tetragonal Ba₃HfTi₂O₉ (No. 123), at a pressure of 9 GPa
functional: PBEsol
atomic volume: 12.6 A^3/atom

2H-plumbous iodide (No. 164), biaxially strained by -2.4% in the (0001) plane
functional: PBE+D3(BJ)
atomic volume: 40.8 A^3/atom
experiment: unstrained PbI2 (P-3m1): volume 41.79 Å³/atom (diffraction)

α-Si3N4 (P31c)
functional: PBE
CBM effective mass: 0.70 m_0
experiment: Si3N4 (amorphous): electron mass 0.5 m_e (film, approximate value)

Al2PAs (R3m)
functional: HSE06@PBE
computed bandgap: 2.08 eV

orthorhombic PbGeSSe (No. 25)
functional: PET-OMat-S (machine-learned potential)
wavenumber of the lowest-lying optical phonon at the Brillouin zone centre (negative if imaginary): -97.85 cm⁻¹

rhombohedral Sm₂TiAlO₆ (No. 148)
functional: LAK
magnetic moment: 1.10 μB per atom

Mo2SiGe3 (Amm2)
functional: PBE
atomic volume: 14.9 A^3/atom

WTe2 (Pa-3)
functional: LDA
electronic DOS in a window of about ±0.4 eV centered on the Fermi energy: 1.333 states/eV per atom